r2SCAN+rVV10 gives La4Te3S4 (space group C2/m) a mean atomic volume of 32 Å3/atom. r2SCAN meta-GGA gives Sc₈P₃NS₄ (space group R-3m, #166) a mean atomic volume of 17 Å3/atom. r2SCAN meta-GGA gives SrCuPuSe₄ (space group P2₁/m, #11) a mean atomic volume of 24 Å3/atom. r2SCAN meta-GGA gives Nb₄SiC₂ (space group Cmcm, #63) a mean atomic volume of 14 Å3/atom. r2SCAN meta-GGA gives Mg2PdAu2 (space group C2/m) a mean atomic volume of 17 Å3/atom. r2SCAN meta-GGA gives MgAuIn (space group P-62m, #189) a mean atomic volume of 20 Å3/atom. r2SCAN meta-GGA predicts that AcMg2VN4 (space group Pmn21) has a mean atomic volume of 14 Å3/atom. r2SCAN+U predicts that AcFeSbO₆ (space group P-31c, #163) has a mean atomic volume of 14 Å3/atom. r2SCAN meta-GGA gives BaCu(TeO₃)₂ (space group C2/c, #15) a mean atomic volume of 18 Å3/atom. r2SCAN meta-GGA gives CuAs₂O₆ (space group P4₂/mnm, #136) a mean atomic volume of 10 Å3/atom. r2SCAN meta-GGA predicts that Co₂RhPt₉ (space group P4/mmm, #123) has a mean atomic volume of 15 Å3/atom. r2SCAN+rVV10 gives Ag2CdCl6 (space group P21/c) a mean atomic volume of 24 Å3/atom. r2SCAN meta-GGA predicts that Mg₂Pt₅GaB₂ (space group P4/mbm, #127) has a mean atomic volume of 14 Å3/atom. r2SCAN meta-GGA predicts that Y₂Pt₂Si (space group C2/c, #15) has a mean atomic volume of 20 Å3/atom. r2SCAN+U+rVV10 predicts that NaMnICl₂ (space group P2₁/m, #11) has a mean atomic volume of 32 Å3/atom. r2SCAN meta-GGA predicts that Ti3Mn4Ge4 (space group Immm) has a mean atomic volume of 15 Å3/atom. r2SCAN meta-GGA predicts that Ba5In2 (space group C2/c) has a mean atomic volume of 49 Å3/atom. r2SCAN+U predicts that V₂(PO₄)₃ (space group P-1, #2) has a mean atomic volume of 13 Å3/atom. Measurements on V2(PO4)3 (P21/c) find a volume of 12.20 Å³/atom (diffraction). r2SCAN+rVV10 predicts that Ca8Bi5Sb (space group I-4) has a mean atomic volume of 31 Å3/atom. r2SCAN meta-GGA predicts that KNa₂FeH₆ (space group P-1, #2) has a mean atomic volume of 12 Å3/atom. r2SCAN meta-GGA gives Y₆FeSi₂S₁₄ (space group P3, #143) a mean atomic volume of 21 Å3/atom. r2SCAN+rVV10 predicts that C₁₁H₂₁N₃ (space group Cc, #9) has a mean atomic volume of 8 Å3/atom. r2SCAN+rVV10 predicts that C₁₂H₆N₄ (space group P2₁/c, #14) has a mean atomic volume of 10 Å3/atom. When it is measured, the volume is 11.29 Å³/atom (150 K, diffraction). r2SCAN meta-GGA predicts that Ta₂FeRh (space group P4/mmm, #123) has a mean atomic volume of 15 Å3/atom. r2SCAN meta-GGA gives Cu₂ZrTe₂Se (space group C2/m, #12) a mean atomic volume of 25 Å3/atom. r2SCAN meta-GGA predicts that La₂Mg₁₆Bi (space group R3m, #160) has a mean atomic volume of 25 Å3/atom. r2SCAN meta-GGA gives AM-2 (K₂TiSi₃O₉·H₂O) a mean atomic volume of 13 Å3/atom. Experiment gives it a volume of 12.79 Å³/atom (293 K, diffraction). r2SCAN meta-GGA gives K4AgCu3F12 (space group Im-3m) a mean atomic volume of 14 Å3/atom. r2SCAN meta-GGA gives Er₄NiGa₁₂ (space group Im-3m, #229) a mean atomic volume of 18 Å3/atom. r2SCAN meta-GGA predicts that Ti₆RhZn (space group Pm-3, #200) has a mean atomic volume of 16 Å3/atom. r2SCAN meta-GGA gives Na₃HO (space group P2₁/m, #11) a mean atomic volume of 14 Å3/atom. r2SCAN meta-GGA predicts that EuTi(BO₃)₂ (space group R-3, #148) has a mean atomic volume of 11 Å3/atom.